| Compound | Symmetry | System | Theory | Remark | Result | measured |
|---|---|---|---|---|---|---|
| ordered MnAl<sub>0.5</sub>Ga<sub>0.5</sub> | P4/mmm | - | PBEsol | doubtful | magnetocrystalline anisotropy (positive for an easy axis) -0.084 meV/atom; magnetocrystalline anisotropy per volume (positive for an easy axis) -1.086 MJ/m³ | - |
| MnPt<sub>3</sub>Ni<sub>4</sub> | P4/mmm | under biaxial strain of -1% in the (001) plane | LDA | not the ground state; doubtful | magnetocrystalline anisotropy (positive for an easy axis) 0.138 meV/atom; magnetocrystalline anisotropy per volume (positive for an easy axis) 1.849 MJ/m³; orbital moment of the most magnetic element 0.007 μB; energy relative to the unstrained cell -4.074 meV/atom; mean in-plane stress, positive in tension 1.269 GPa | - |
| Rh<sub>5</sub>Co | P-3m1 | under biaxial strain of +0.5% in the (0001) plane | rVV10 | doubtful: the k-mesh, or the interpolation on it, may be too coarse | magnetocrystalline anisotropy (positive for an easy axis) 0.050 meV/atom; magnetocrystalline anisotropy per volume (positive for an easy axis) 0.574 MJ/m³ | - |
| CrAu<sub>2</sub> | I4/mmm | uniaxially strained by +2.4% along [001], zero transverse strain | LDA | doubtful | magnetocrystalline anisotropy (positive for an easy axis) 0.009 meV/atom; magnetocrystalline anisotropy per volume (positive for an easy axis) 0.089 MJ/m³ | - |
| CoPd<sub>5</sub> | P-6m2 | under biaxial strain of +0.8% in the (0001) plane | PBEsol | doubtful | magnetocrystalline anisotropy (positive for an easy axis) 0.067 meV/atom; magnetocrystalline anisotropy per volume (positive for an easy axis) 0.757 MJ/m³ | - |
| Fe<sub>3</sub>PtNi<sub>2</sub> | P3m1 | - | PBEsol | doubtful | magnetocrystalline anisotropy (positive for an easy axis) 0.168 meV/atom; magnetocrystalline anisotropy per volume (positive for an easy axis) 2.256 MJ/m³ | - |
| MnTiF<sub>6</sub> | Fm-3m | - | PBEsol | - | magnetocrystalline anisotropy (positive for an easy axis) 0.000 meV/atom; magnetocrystalline anisotropy per volume (positive for an easy axis) 0.000 MJ/m³; Poisson's ratio (Hill average) 0.336; longitudinal speed of sound in a polycrystal 6.486 km/s; transverse speed of sound in a polycrystal 3.223 km/s; elastic Debye temperature 432.5 K | - |
| Sc<sub>3</sub>CoIn<sub>2</sub> | P4/mmm | - | PBEsol | doubtful: differences from other cells or methods may come from unequal k-meshes, smearings or other settings | magnetocrystalline anisotropy (positive for an easy axis) -0.002 meV/atom; magnetocrystalline anisotropy per volume (positive for an easy axis) -0.018 MJ/m³ | - |
| RhCo<sub>4</sub>Ni | P3m1 | - | PBEsol | doubtful | magnetocrystalline anisotropy (positive for an easy axis) 0.048 meV/atom; magnetocrystalline anisotropy per volume (positive for an easy axis) 0.700 MJ/m³ | - |
| MoCu<sub>3</sub>Co<sub>2</sub> | P-6m2 | - | LDA | doubtful | magnetocrystalline anisotropy (positive for an easy axis) -0.148 meV/atom; magnetocrystalline anisotropy per volume (positive for an easy axis) -1.979 MJ/m³ | - |
| Mg<sub>6</sub>MnAs<sub>2</sub> | P-62m | ε_[0001] = -0.75%, uniaxial | PBEsol | doubtful: differences from other cells or methods may come from unequal k-meshes, smearings or other settings | magnetocrystalline anisotropy (positive for an easy axis) 0.007 meV/atom; magnetocrystalline anisotropy per volume (positive for an easy axis) 0.058 MJ/m³ | - |
| CrAu3 | Pm-3m | +1% biaxial strain in the (001) plane | LDA | doubtful | magnetocrystalline anisotropy (positive for an easy axis) -0.071 meV/atom; magnetocrystalline anisotropy per volume (positive for an easy axis) -0.708 MJ/m³ | - |
| TaMnIrNi | Pmmm | - | LDA | doubtful | magnetocrystalline anisotropy (positive for an easy axis) -0.206 meV/atom; magnetocrystalline anisotropy per volume (positive for an easy axis) -2.592 MJ/m³; orbital moment of the most magnetic element 0.023 μB | - |
| CoPt | P-3m1 | under biaxial strain of +1% in the (0001) plane | PBEsol | doubtful | magnetocrystalline anisotropy (positive for an easy axis) -0.020 meV/atom; magnetocrystalline anisotropy per volume (positive for an easy axis) -0.239 MJ/m³ | unstrained CoPt (P4/mmm): magnetic anisotropy constant = 4.9 MJ/m³ |
| MnTeS<sub>2</sub> | R-3m | - | PBEsol | doubtful | magnetocrystalline anisotropy (positive for an easy axis) -0.135 meV/atom | - |
| MnPt2Al | Cmmm | +2% biaxial strain in the (010) plane | PBEsol | not the ground state; doubtful | magnetocrystalline anisotropy (positive for an easy axis) -0.198 meV/atom; magnetocrystalline anisotropy per volume (positive for an easy axis) -2.199 MJ/m³ | - |
| Fe<sub>5</sub>SnAl<sub>4</sub> | P4/mmm | - | PBEsol | doubtful | magnetocrystalline anisotropy (positive for an easy axis) 0.025 meV/atom; magnetocrystalline anisotropy per volume (positive for an easy axis) 0.332 MJ/m³ | - |
| LaMnNP | P4/nmm | (001)-plane biaxial strain: +3%, cell clamped out of plane | LDA | doubtful | magnetocrystalline anisotropy (positive for an easy axis) -0.001 meV/atom; magnetocrystalline anisotropy per volume (positive for an easy axis) -0.009 MJ/m³; orbital moment of the most magnetic element -0.002 μB; energy relative to the unstrained cell 31.00 meV/atom; mean in-plane stress, positive in tension 10.86 GPa | - |
| 1T-VTe<sub>2</sub> | - | under biaxial strain of +3% in the (0001) plane | rev-vdW-DF2 | doubtful | magnetocrystalline anisotropy (positive for an easy axis) -0.359 meV/atom | - |
| TaIrCo<sub>4</sub> | F-43m | under biaxial strain of +0.75% in the (001) plane | LDA | doubtful | magnetocrystalline anisotropy (positive for an easy axis) 0.024 meV/atom; magnetocrystalline anisotropy per volume (positive for an easy axis) 0.338 MJ/m³; orbital moment of the most magnetic element 0.041 μB; energy relative to the unstrained cell 1.868 meV/atom; mean in-plane stress, positive in tension 3.446 GPa | - |
| MnCoZn2 | I4/mmm | - | PBEsol | doubtful | magnetocrystalline anisotropy (positive for an easy axis) 0.091 meV/atom; magnetocrystalline anisotropy per volume (positive for an easy axis) 1.187 MJ/m³ | - |
| TiMnPt2 | P4/mmm | - | WC | doubtful | magnetocrystalline anisotropy (positive for an easy axis) 0.462 meV/atom; magnetocrystalline anisotropy per volume (positive for an easy axis) 5.171 MJ/m³ | - |
| perovskite-type Mn<sub>4</sub>C | - | ε_[001] = +2.4%, uniaxial | PBEsol | doubtful: the run may have ended in a false, metastable or unconverged electronic or spin state | magnetocrystalline anisotropy (positive for an easy axis) -0.006 meV/atom; magnetocrystalline anisotropy per volume (positive for an easy axis) -0.090 MJ/m³ | - |
| CrNi<sub>5</sub>P | P4/mmm | - | PBEsol | doubtful | magnetocrystalline anisotropy (positive for an easy axis) 0.036 meV/atom; magnetocrystalline anisotropy per volume (positive for an easy axis) 0.519 MJ/m³ | - |